First-principles data

Crystal	Space group	Case	Functional	Remark	Result	measured
thortveitite-type indium disilicate	-	[010] axis strained uniaxially by -0.8%	GGA-PBEsol	-	V/N 12.0 Å³/atom	unstrained In2Si2O7 (C2/m): volume = 11.89 Å³/atom (300 K, diffraction)
Ag4Si	Cmmm	cell parameters taken from Pd4Si	GGA-PBEsol	-	electronic density of states near the Fermi level (within about 0.2 eV) 0.302 states/eV per atom; unscreened plasma energy averaged over polarisation directions 7.892 eV; (ρλ)_avg over directions 8.839 10⁻¹⁶ Ω m²	-
cadmium telluride	-	sheared by +1.5% between the [001] and [110] axes	optB88-vdW	-	strain energy 0.430 meV per atom; τ 0.251 GPa	-
Au2ScYGe2	P3m1	-	r²SCAN	-	formation energy -0.86 eV per atom	-
Sr2O5I	C2	-	GGA-PBEsol	without LO-TO splitting	highest phonon wavenumber at q = 0 (without LO–TO splitting) 649 cm^-1	-
In2Au5Ag	I4/mmm	-	r²SCAN	-	electronic density of states near the Fermi level (within about 0.2 eV) 0.285 states/eV per atom	-
GaIn4As5	Imm2	-	GGA-PBEsol	-	elastic Debye temperature θ_D 252.3 K	-
CsLiSnBr6	P312	-	HSE	-	theoretical band gap 3.18 eV	-